Calculated properties

compound	space group	system	expt.	functional	remark	result
HfPo	No. 194	(112̄0) surface, 5.6 Å thin film	-	WC	-	density of electronic states g(E) within roughly 0.4 eV on either side of the Fermi level 0.711 states/eV per atom
In₂ZrBr₆	No. 148	-	-	DFT-HSE06	-	calculated electronic band gap 2.88 eV
In₂AlN₂P	No. 44	(010) surface, 10.0 Å thin film	-	DFT-PBEsol	-	mean nearest-neighbour distance 2.165 angstrom; slab thickness between the outermost nuclei 8.411 angstrom; minimum distance between any two atoms 1.911 angstrom
TiCu₂	No. 194	(101̄0) surface, 12.5 Å thin film	-	DFT-r2SCAN	-	calculated electronic band gap 0.00 eV
Rh3CrAs4	Pm	-	-	DFT-r2SCAN	-	density of electronic states g(E) within roughly 0.4 eV on either side of the Fermi level 0.425 states/eV per atom; spin polarization near the Fermi level -25.63 %; highest spin magnetic moment among all atomic sites 2.235 μB
Rb₃PdF₅	No. 127	oxygen-on-fluorine substitution (next to 4 Rb), site fraction 1/20	-	DFT-PBEsol	-	substitutional energy 4.40 eV
α-copper(I) gallium oxide	-	zirconium-on-copper substitution, 25% Zr doping	undoped CuGaO2 (R-3m): band gap 2.55 eV (powder, optical absorption)	DFT-HSE06	doubtful: the cells may be in different spin or electronic states, so their differences needn't come from the stated change	calculated widest gap in the density of states around EF 1.131 eV; calculated highest occupied to lowest unoccupied eigenvalue gap 0.000 eV
LuCo2Ge2	I4/mmm	(100) surface, 3.9 Å film	-	r2SCAN+rVV10	-	density of electronic states g(E) within roughly 0.2 eV on either side of the Fermi level 0.924 states/eV per atom